Q: What does PBE+U give for Ni₂CuCa₂O₅ [#65]?
A: The largest local magnetic moment (spin contribution) is 1.750 μ_B.

Task: estimate the PBEsol result for Sc2AlBiO6 [R3].
Answer: ΔE_f -2.82 eV atom⁻¹

Q: What does PBEsol give for SrCaTa2O6 [I-42m] (at 12 GPa)?
A: The calculated energy band gap is 0.00 eV.

Q: What does PBE+U give for MnLi₈O₆ [#148]?
A: The ΔE_f is -2.11 eV atom⁻¹.

Task: estimate the LDA result for marcasite FeS₂.
Answer: longest center-to-vertex distance in the Fe coordination polyhedron 2.198 Å

Q: What does rigid-ion Morse (force field) give for NiMgO₂ [#12]?
A: The bulk modulus is 180 GPa.

Q: What does PBEsol give for SnGaAg₂Cu₄ [#38] (+2% (010) biaxial strain)?
A: The density of states within about 0.2 eV of the Fermi energy is 0.272 states/eV per atom, the strain energy per atom is 2.348 meV per atom and the half-trace of the in-plane stress tensor (compression negative) is 0.877 GPa.

Q: What does bond-order (force field) give for hexagonal CdSe (-1.2% (0001) biaxial strain)?
A: The volume per atom is 27.2 A^3/atom.
As measured, unstrained CdSe (P63mc) has a volume of 28.05 Å³/atom (diffraction).

Q: What does PBE give for rocksalt LiI?
A: The mean electronic dielectric constant ε_∞ is 4.105, the long-wavelength index of refraction (isotropic average) is 2.026 and the double refraction (n_e − n_o) is 0.000.
In the lab, it shows an electronic permittivity of 3.8 and a refractive index of 1.96 (NaCl type, single crystal, at 470 nm).

Q: What does PBE give for K₃Cl₂Br [#139]?
A: The ΔE_f is -1.93 eV atom⁻¹.

Task: estimate the PBE result for Ni₈PtCo₃ [#12].
Answer: density of states within about 0.4 eV of the Fermi energy 1.368 states/eV per atom, spin polarization around the Fermi energy -69.68 % and largest local magnetic moment (spin contribution) 1.709 μ_B

Task: estimate the PBEsol result for PbGe₇ [#121] (remark: doubtful: it includes the strain energy of another functional's geometry).
Answer: ΔE_f 0.10 eV atom⁻¹

Q: What does optB88-vdW give for TaWCr2P4 [Amm2] (+4.5% shear strain between [100] and [010])?
A: The density of states within about 0.2 eV of the Fermi energy is 0.439 states/eV per atom, the strain energy per atom is 15.07 meV per atom and the stress in shear is 7.621 GPa.

Q: What does PBEsol give for Al₃Ir [#25]?
A: The volume per atom is 14.3 A^3/atom.

Task: estimate the PBEsol result for ZrTiCN [#123] (uniaxial [100] strain of +1.5%).
Answer: volume per atom 11.2 A^3/atom

Task: estimate the PBEsol result for α-Ti [P63/mmc] (remark: without LO-TO splitting).
Answer: highest-frequency Γ mode without LO–TO splitting 192 1/cm

Task: estimate the r2SCAN result for HfAl₂CaO₆ [#123].
Answer: reciprocal of the direction-averaged inverse hole effective mass 0.829 mₑ

Task: estimate the rigid-ion Morse (force field) result for β-quartz GeO₂ (remark: without LO-TO splitting).
Answer: highest-frequency Γ mode without LO–TO splitting 1048 1/cm
Experiment gives GeO2 (rutile-type, P42/mnm) a highest zone-centre phonon of 873 cm⁻¹ (300 K, micro-Raman spectroscopy).

Q: What does PBEsol give for Cd₂SSe [#115] (P4̄m2 ordering, 67% unlike pairs)?
A: The energy difference ΔE with respect to the I212121 ordered configuration is 1.903 meV per atom.

Q: What does PBE+D3 give for cubic Si₃N₄ (external pressure of 4 GPa)?
A: The volume per atom is 8.3 A^3/atom.
In the lab, Si3N4 (P63/m) at ambient pressure shows a volume of 10.39 Å³/atom (200 K, diffraction).

Task: estimate the SevenNet-l3i5 (machine-learned potential) result for ZnTe [F-43m].
Answer: bulk modulus 45 GPa
Experimentally, it has a bulk modulus of 51 GPa.

Q: What does RPBE give for Cd₂PbS₃ [#9] (ordered, space group P1)?
A: The volume per atom is 30.2 A^3/atom.

Q: What does PBE0@PBE give for Cd₃Mg₂SeTe₄ [#8] (uniaxial [010] strain of +1.5%)?
A: The calculated energy band gap is 2.53 eV.

Q: What does LDA give for ScGaN2 [P3m1]?
A: The electron band mass is 0.27 mₑ.